DFT results

Task: estimate the PET-OMAD-S (machine-learned potential) result for Ga3NP2 (P3m1).
Answer: average volume per atom 17 A^3/atom

Task: estimate the DFT-PBEsol result for InGa₂B₂P₅ (I4̄m2, #119) (-1% biaxial strain in the (001) plane).
Answer: average volume per atom 17 A^3/atom

Q: What does MACE-MPA-0 (machine-learned potential) give for HfZr2TiO8 (Pmm2)?
A: The average volume per atom is 11 A^3/atom.

Task: estimate the revPBE result for LaYAl₂O₆ (R32, #155) (-0.5% biaxial strain in the (0001) plane).
Answer: average volume per atom 11 A^3/atom

Q: What does DFT (r2SCAN) give for Se (P3₁21, #152) (remark: doubtful: it relaxed to a cell whose proportions differ from the given one's by over 8%)?
A: The average volume per atom is 29 A^3/atom.
When it is measured, the volume is 27.26 Å³/atom (diffraction).

Task: estimate the DFT-PBEsol result for MgNd (P4/mmm, #123) (-1% biaxial strain in the (001) plane) (remark: doubtful: the cell may not be fully relaxed).
Answer: average volume per atom 29 A^3/atom
In experiments on unstrained MgNd (Pm-3m), the volume is 29.23 Å³/atom (diffraction).

Task: estimate the DFT (r2SCAN) result for Au.
Answer: average volume per atom 18 A^3/atom
In the lab, it shows a volume of 16.88 Å³/atom (293 K, diffraction).

Task: estimate the DFT-PBE result for ScTiC2 (R-3m) (+1% uniaxial strain along [0001]).
Answer: average volume per atom 11 A^3/atom

Q: What does SCAN give for PtIn2 (Fm-3m)?
A: The average volume per atom is 21 A^3/atom.
As measured, it has a volume of 21.48 Å³/atom (diffraction).

Q: What does DFT (LDA) give for cubic perovskite AlBiO3 (Pm-3m)?
A: The average volume per atom is 10 A^3/atom.

Task: estimate the SevenNet-l3i5 (machine-learned potential) result for PtNi3Ge2Si2 (Pm) (+0.75% biaxial strain in the (001) plane).
Answer: average volume per atom 14 A^3/atom

Task: estimate the DFT-PBE result for VNbC₂ (P6̄m2, #187).
Answer: average volume per atom 10 A^3/atom

Q: What does vdW-DF give for Zn₂HgS₂Se (P3m1, #156)?
A: The average volume per atom is 25 A^3/atom.

Task: estimate the DFT-PBEsol result for NiAuIn₂ (P2/m, #10) (+0.75% biaxial strain in the (100) plane).
Answer: average volume per atom 19 A^3/atom

Q: What does rev-vdW-DF2 give for MgZnCl4 (P-4m2) (+1% uniaxial strain along [110])?
A: The average volume per atom is 25 A^3/atom.

Task: estimate the DFT-PBEsol result for PtPbSeTe (P4/mmm, #123).
Answer: average volume per atom 24 A^3/atom

Task: estimate the DFT-PBEsol result for AuIn4 (C2/m).
Answer: average volume per atom 24 A^3/atom

Task: estimate the PET-OMAD-S (machine-learned potential) result for Zr₃CN (R3m, #160).
Answer: average volume per atom 15 A^3/atom

Q: What does PET-OMat-S (machine-learned potential) give for CaPd2P2 (I4/mmm)?
A: The average volume per atom is 17 A^3/atom.

Task: estimate the SevenNet-0 (machine-learned potential) result for ordered Ge₀.₂₅Si₀.₇₅ (P2/m, #10) (-2.4% biaxial strain in the (100) plane).
Answer: average volume per atom 21 A^3/atom

Q: What does DFT (r2SCAN) give for ordered AlP₀.₅Sb₀.₅ (R3m, #160) (at 2 GPa)?
A: The average volume per atom is 24 A^3/atom.

Task: estimate the DFT (LDA) result for Sr₂HfRuO₆ (P4/mbm, #127).
Answer: average volume per atom 12 A^3/atom

Q: What does DFT (r2SCAN) give for Cs2InPBr6 (P4/mmm)?
A: The average volume per atom is 34 A^3/atom.

Task: estimate the PET-OMat-S (machine-learned potential) result for TiCr₂Ge₆ (C222, #21) (-1.5% biaxial strain in the (001) plane).
Answer: average volume per atom 15 A^3/atom